Computed values

Al<sub>4</sub>PAs<sub>3</sub> (P3m1, trigonal) was studied in r2SCAN meta-GGA, where its calculated electronic band gap equals 2.02 eV.
Within GW (G0W0 from LDA), BaAlSiH (P3m1, trigonal) is found to have a calculated electronic band gap of 0.95 eV.
NaLiNb<sub>2</sub>O<sub>6</sub> (R3, rhombohedral) ((11-20)-plane biaxial strain: +0.8%) was studied in DFT (PBE), where its calculated electronic band gap equals 3.21 eV.
Al<sub>2</sub>S<sub>3</sub> (R-3c, rhombohedral) ((0001)-plane biaxial strain: +3%) was studied in DFT (PBE), where its calculated electronic band gap equals 2.36 eV. Experimentally, unstrained Al2S3 (wurtzite) has a band gap of 4.1 eV (298 K).
Within rSCAN, CdTe is found to have a calculated electronic band gap of 1.13 eV. Measurements on it find a band gap of 1.45 eV (cubic).
Al<sub>2</sub>Cu (P4/mmm, tetragonal) was studied in SCAN, where its calculated electronic band gap equals 0.00 eV. In the lab, Al2Cu (Al2Cu type, I4/mcm) shows a band gap of 0 eV (a metal, no gap).
Within DFT-LDA, GaAlAs2 (F-43m) is found to have a calculated electronic band gap of 0.47 eV.
filled skutterudite LaFe<sub>4</sub>Sb<sub>12</sub> ((111) in-plane biaxial strain of +2.25%, no out-of-plane cell relaxation) was studied in DFT (PBE), where its calculated electronic band gap equals 0.00 eV. Experimentally, unstrained LaFe4Sb12 (Im-3) has a band gap of 0 eV (a metal, no gap).
Within r2SCAN+rVV10, FePtPdNi (P2/m, monoclinic) (ε_[100] = +4.5%, uniaxial) is found to have a calculated electronic band gap of 0.00 eV.
Mg<sub>3</sub>SiGe<sub>2</sub>N<sub>6</sub> (P31c, trigonal) was studied in PBE0, where its calculated electronic band gap equals 2.54 eV.
Within DFT (PBE), TiTa (Cmmm) (+0.5% biaxial strain in the (010) plane) is found to have a calculated electronic band gap of 0.00 eV.
V<sub>3</sub>Al<sub>2</sub>N (P4<sub>1</sub>32, cubic) was studied in LAK, where its calculated electronic band gap equals 0.00 eV.
BaClI (F-43m, cubic) was studied in HSE06@PBE, where its calculated electronic band gap equals 5.62 eV.
Within PBEsol+D3(BJ), alpha-SnCN<sub>2</sub>H<sub>5</sub>I<sub>3</sub> (Amm2, orthorhombic) (ε_[010] = +1.5%, uniaxial) is found to have a calculated electronic band gap of 0.68 eV.
W3MoO12 (Pmm2) was studied in r2SCAN meta-GGA, where its calculated electronic band gap equals 0.45 eV.
Within HSE06@PBE, SnSiO<sub>4</sub> (Cc, monoclinic) (ε_[010] = +2.4%, uniaxial) is found to have a calculated electronic band gap of 4.89 eV.
Within PBE0@PBE, Li2NbBiO6 (R-3) is found to have a calculated electronic band gap of 3.69 eV.
Sn<sub>4</sub>SSe<sub>3</sub> (Pmm2, orthorhombic) (cell parameters taken from Pb<sub>4</sub>SSe<sub>3</sub>) was studied in rev-vdW-DF2, where its calculated electronic band gap equals 0.00 eV. Experimentally, unstrained Sn4SSe3 (alloy, Pnma) has a band gap of 0.94 eV (300 K).
Ta<sub>2</sub>NbC<sub>3</sub> (P-62m, hexagonal) was studied in r2SCAN meta-GGA, where its calculated electronic band gap equals 0.00 eV.
CdZn<sub>3</sub>Se<sub>2</sub>Te<sub>2</sub> (Pm, monoclinic) was studied in GW (G0W0 from PBE), where its calculated electronic band gap equals 1.27 eV.
Within DFT-LDA, BiGaSe<sub>2</sub>Te (P3m1, trigonal) is found to have a calculated electronic band gap of 0.00 eV.
ScGaO<sub>3</sub> (R3c, rhombohedral) (under an applied pressure of 5 GPa) was studied in PW91, where its calculated electronic band gap equals 3.92 eV.
hexagonal GeO<sub>2</sub> was studied in PBE0, where its calculated electronic band gap equals 6.09 eV. As measured, it has a band gap of 6.6 eV (hexagonal, quartz type).
In<sub>2</sub>AlN<sub>3</sub> (I-4m2, tetragonal) was studied in HSE03, where its calculated electronic band gap equals 1.22 eV.
Within PW91, rock-salt PbSe is found to have a calculated electronic band gap of 0.38 eV. In experiments on it, the band gap is 0.27 eV (cubic, 300 K).
Within GW (G0W0 from PBE), cooperite (PtS) is found to have a calculated electronic band gap of 1.21 eV. Measurements on it find a band gap of 0.64 eV (tetragonal, B17, polycrystal, thermal gap, p-type).
Within r2SCAN meta-GGA, Li2TaNbO6 (R-3) is found to have a calculated electronic band gap of 3.30 eV.
Within PBE0@PBE, In2AlGaN4 (P3m1) (+1.6% uniaxial strain along [11-20], other dimensions held) is found to have a calculated electronic band gap of 2.28 eV.
CdZnO<sub>2</sub> (P3m1, trigonal) (cell parameters taken from MgZnO<sub>2</sub>) was studied in DFT (PBE) (remark: doubtful: so small a gap may close between the k-points), where its calculated electronic band gap equals 0.04 eV.
HfSSe (P3m1, trigonal) was studied in r2SCAN meta-GGA, where its calculated electronic band gap equals 0.86 eV.
Within DFT (PBEsol), Ti<sub>3</sub>W<sub>3</sub>Al<sub>2</sub>C<sub>4</sub> (P-3m1, trigonal) is found to have a calculated electronic band gap of 0.00 eV.
Within DFT (PBE), In<sub>5</sub>PAs<sub>2</sub>Sb<sub>2</sub> (R3m, rhombohedral) is found to have a calculated electronic band gap of 0.00 eV.